DFT results

r²SCAN+rVV10 shifted to the HSE06 gap predicts that KPbAcO3 (space group P21/m) has an onset of direct absorption at 1 per μm of 3.35 eV, a calculated onset above band gap of 0.22 eV, an onset of direct absorption at 10 per μm of 4.37 eV, a direct absorption at 589 nm of 0.00 per μm and an efficiency of an ideal solar cell 0.5 μm thick by direct absorption of 1.7 %.

DFT (r2SCAN) predicts that tetragonal In3NbZr4 (space group No. 140) has a states at the Fermi level of 0.57 per eV per atom.

r²SCAN+U shifted to the HSE06 gap gives Ca2ZnFeSi4O12 (space group C2) a refractive index at 589 nm (at 34° from c) of 1.74, a refractive index at 589 nm (along b) of 1.75 and a refractive index at 589 nm (at 50° from a) of 1.77.

DFT (r2SCAN) predicts that tetragonal MoRh3Ti4 (space group No. 139) has a mean interband ε2 from 800 to 2500 nm of 38.

DFT (r2SCAN) predicts that tetragonal CuFe2Ir (space group No. 123) has a sizes of spin moments (with spin-orbit coupling, Fe) of 3.19 μB.

DFT (r2SCAN) gives hexagonal O3Sm2 (space group No. 164) a mean Bader charge (Sm) of 2.14 e and a mean Bader charge (O) of -1.43 e.

DFT (r2SCAN) predicts that tetragonal Ga3Ir4La2Ti (space group No. 115) has an elastic constant (C11) of 199 GPa, an elastic constant (C12) of 101 GPa, an elastic constant (C13) of 118 GPa, an elastic constant (C33) of 202 GPa, an elastic constant (C44) of 28.9 GPa and an elastic constant (C66) of 52.5 GPa.

r²SCAN+rVV10 predicts that hexagonal Ag3BO3 (space group No. 194) has a states at the Fermi level per eV per atom of its element (Ag 4d) of 0.086, a states at the Fermi level per eV per atom of its element (B 2p) of 0.00 and a states at the Fermi level per eV per atom of its element (O 2p) of 0.11.

r²SCAN+rVV10 predicts that triclinic C22H18Ag4N4O8 (space group No. 2) has an energy above hull of 245 meV/atom, a cohesive energy of 5.01 eV/atom and a density of 2.78 g/cm³.

DFT (r2SCAN) predicts that tetragonal Al5Fe2Ta (space group No. 139) has a sizes of spin moments (with spin-orbit coupling, Fe) of 2.13 μB.

DFT (r2SCAN) gives rhombohedral CsO8RbRe2 (space group No. 166) an electrons per atom (filled shells, O 2p) of 4.7 and a band centre from the valence band top (filled shells, O 2p) of -1.55 eV.

DFT (r2SCAN) predicts that orthorhombic Ag2Ga5Mg (space group No. 55) has a states at the Fermi level per eV per atom of its element (Ag 4d) of 0.064, a states at the Fermi level per eV per atom of its element (Ga 4s) of 0.12 and a states at the Fermi level per eV per atom of its element (Ga 4p) of 0.30.

DFT (r2SCAN) gives β-Si2Sr (space group No. 141) a bulk modulus of 58 GPa. Measurements on Si2Sr (Si2Sr type, P4332) find a bulk modulus of 50.3 GPa.

r²SCAN+U predicts that monoclinic Cr3NaO8 (space group No. 12) has an electron effective mass of 4.50 m_e.

r²SCAN+rVV10 predicts that triclinic C12H8Cu3N14O6 (space group No. 2) has an electrons per atom (filled shells, Cu 3d) of 9.3, a band centre from the valence band top (filled shells, Cu 3d) of -2.30 eV, an electrons per atom (filled shells, C 2p) of 2.5, a band centre from the valence band top (filled shells, C 2p) of -5.65 eV, an electrons per atom (filled shells, O 2p) of 4.7 and a band centre from the valence band top (filled shells, O 2p) of -4.02 eV.

DFT (r2SCAN) predicts that tetragonal Hf10RuSb5 (space group No. 97) has a volume of 21 Å³/atom.

DFT (r2SCAN) predicts that RhGaGe (space group Ima2) has a resistivity times mean free path along worst axis of 13.8 ×10⁻¹⁶ Ω m².

DFT (r2SCAN) predicts that tetragonal AlFe5Ga2 (space group No. 139) (remark: elastically unstable) has a density of 7.35 g/cm³.

DFT (r2SCAN) gives tetragonal CInLaY2 (space group No. 123) an electrons per atom (filled shells, La 5d) of 2.1, an electrons per atom (filled shells, La 4f) of 0.2, a band centre from the Fermi level (filled shells, La 4f) of -1.27 eV, an electrons per atom (filled shells, Y 4d) of 1.8, an electrons per atom (filled shells, In 5s) of 1.2 and a band centre from the Fermi level (filled shells, In 5s) of -5.08 eV.

DFT (r2SCAN) predicts that hexagonal Ca5Si7 (space group No. 189) has a permittivity at 633 nm (ε1) of 10 and a permittivity at 633 nm (ε2) of 9.3.

DFT (r2SCAN) predicts that TiWCu (space group P4/nmm) has a shear modulus of 90.1 GPa, a Young's modulus of 234 GPa, a Poisson ratio of 0.30, a density of 11.2 g/cm³, a hydrostatic bulk modulus of 194 GPa and a universal anisotropy index of 0.05.

r²SCAN with spin–orbit coupling gives triclinic MnC10O2N8H8 (space group No. 2) a magnetic anisotropy constant of 0.016 MJ/m³ and a magnetic anisotropy energy of 0.030 meV per magnetic atom.

r²SCAN+rVV10 gives tetragonal AsP2Sr4 (space group No. 122) a nearest neighbours (Sr–P) of 3.05 Å and a nearest neighbours (Sr–As) of 3.11 Å.

r²SCAN+rVV10 predicts that hexagonal BiCs2Rb (space group No. 194) has an electrons per atom (filled shells, Bi 6p) of 4.7 and a band centre from the valence band top (filled shells, Bi 6p) of -0.40 eV.

r²SCAN+rVV10 predicts that monoclinic Al2AmBr8 (space group No. 13) has a site moments (Am) of 6.71 μB.

r²SCAN+rVV10 shifted to the HSE06 gap gives orthorhombic NbP2S8 (space group No. 64) a calculated onset above band gap of 0.19 eV, an onset of direct absorption at 10 per μm of 3.42 eV, a direct absorption at 589 nm of 0.00 per μm and an efficiency of an ideal solar cell 0.5 μm thick by direct absorption of 8.1 %.

DFT (r2SCAN) gives RhGeTe (space group P21) an energy above hull of 105 meV/atom, a cohesive energy of 4.28 eV/atom, a density of 8.33 g/cm³ and a formation energy with spin-orbit coupling of -0.409 eV/atom.

r²SCAN+rVV10 shifted to the HSE06 gap gives La2SeS2 (space group P-3m1) a refractive index at 589 nm (across c) of 2.71 and a refractive index at 589 nm (along c) of 2.66.

DFT (r2SCAN) gives CsCl-type InTm a volume of 25 Å³/atom. Experimentally, it has a volume of 26.14 Å³/atom (diffraction).

r²SCAN+rVV10 predicts that orthorhombic K2PdSe4V (space group No. 70) has a colour CIELAB (L*) of 60, a colour CIELAB (a*) of 1, a colour CIELAB (b*) of 3 and a colour CIELAB (C*) of 3.

r²SCAN+rVV10 gives rhombohedral Cl6HgK2Sr (space group No. 146) a field gradient Vzz (Sr) of 1.57 ×10²¹ V/m², a field gradient's asymmetry (Sr) of 0.00, a quadrupole coupling size (Sr) of 11.6 MHz and a highest NQR line (Sr) of 1.93 MHz.

DFT (r2SCAN) predicts that tetragonal CMnPdSc2 (space group No. 123) has a colour CIELAB (L*) of 68, a colour CIELAB (a*) of 3, a colour CIELAB (b*) of 1 and a colour CIELAB (C*) of 3.